formula, symmetry, case, observed, theory, result
CoLuSc2, No. 12, -, -, PBEsol, density ρ 6.57 g/cm³; electronic density of states at the Fermi level N(EF) 1.14 per eV per atom
CuFeSe2, I-42d, -, "density 5.45 g/cm³ (eskebornite, X-ray density)", r²SCAN+rVV10, density ρ 5.53 g/cm³; cohesive energy of the solid 3.95 eV/atom
AsCl5Mn4, No. 12, -, -, r²SCAN+U+rVV10, average volume per atom 24.4 Å³/atom
AsCrFe, No. 216, -, -, r2SCAN, density ρ 6.67 g/cm³; decomposition energy ΔEd (compound minus competing phases) 225 meV atom⁻¹; cohesive energy of the solid 3.72 eV/atom; electronic density of states at the Fermi level N(EF) 0.44 per eV per atom
LaCuBi2, P4/nmm, compare: mixture, -, LDA, V0 (LDA) 24.99 Å³/atom; LDA-calculated formation enthalpy ΔHf at 0 K -0.585 eV/atom
CaMn3O6, R-3, -, -, r2SCAN, calculated energy gap 0.90 eV
NaRuO3, Fd-3m, -, -, r2SCAN, average volume per atom 12.8 Å³/atom
C2H6OSe, No. 2, -, "volume 10.06 Å³/atom (173 K, diffraction)", r²SCAN+D4, average volume per atom 9.6 Å³/atom
CdCsSb, No. 129, -, -, HSEsol, formation energy from the elements -0.48 eV/atom
Co4FeGe2Mn, No. 123, -, -, r2SCAN, maximum local magnetic moment 3.31 μB; magnetization 1.39 T; absolute DOS spin polarization at EF 100 %; energy advantage of parallel spin alignment over the best alternative arrangement 136 meV per magnetic atom
Al2Ge2MgN4, No. 164, -, -, r²SCAN+rVV10, K0 73 GPa
bismuth metasilicate, No. 5, spin polarization neglected, -, r2SCAN, average volume per atom 14.0 Å³/atom
CoNiSi2W2, No. 38, -, -, r2SCAN, net spin moment 0.00 μB per atom
barium orthotitanate, No. 42, -, Ba2TiO4 (P21/c): formation enthalpy -2243 kJ/mol, r2SCAN, formation energy from the elements -3.27 eV/atom
Cl4OsSc4, No. 15, -, -, r2SCAN, density ρ 4.31 g/cm³; decomposition energy ΔEd (compound minus competing phases) -95 meV atom⁻¹; cohesive energy of the solid 4.97 eV/atom
TiVS2, P63/mmc, -, -, r2SCAN, formation energy from the elements -1.43 eV/atom
TiNi6Sb, P4/mmm, -, -, r2SCAN, average volume per atom 12.0 Å³/atom
Cr2F2O4Ti, No. 136, -, -, PBE, density ρ 4.40 g/cm³; decomposition energy ΔEd (compound minus competing phases) 55 meV atom⁻¹; cohesive energy of the solid 5.63 eV/atom
K2MoTe4, No. 121, -, -, PBE, calculated minimum vertical gap of the isolated monolayer minus its band gap 0.00 eV; single-layer E_vac − E_VBM (E_vac − EF for a metal) 5.23 eV; work function difference ΔΦ between the two faces of a free-standing layer 0.00 eV; calculated band gap increase from bulk to freestanding monolayer 0.95 eV; total magnetic moment per area of an isolated single layer 0 μB per nm²
BCoW3, No. 63, spin polarization neglected, -, r2SCAN, density ρ 15.93 g/cm³; cohesive energy of the solid 6.84 eV/atom; electronic density of states at the Fermi level N(EF) 0.81 per eV per atom
Li2MnS2, No. 72, -, -, r2SCAN, average volume per atom 17.4 Å³/atom
NbSiTi, No. 139, -, -, "the learned potential PET-MAD, at its own relaxed structure and not DFT's", equilibrium volume predicted by a machine-learned interatomic potential 15.69 Å³/atom; formation energy after relaxation with a machine-learned potential only -0.683 eV/atom; energy relative to competing phases after MLIP-only relaxation 58 meV atom⁻¹
BeH4Na2, No. 164, -, -, HSE06, calculated energy gap 5.54 eV
F5KMgNbO, No. 99, -, -, constrained RPA (on PBEsol's bands without spin), "cRPA Hubbard U for the frontier d bands 5.3 eV; U/W for the frontier d manifold in the constrained random-phase approximation 2.63; energy needed to transfer an electron from one ion to another, normalized by its orbitals' broadening from hopping 2.65"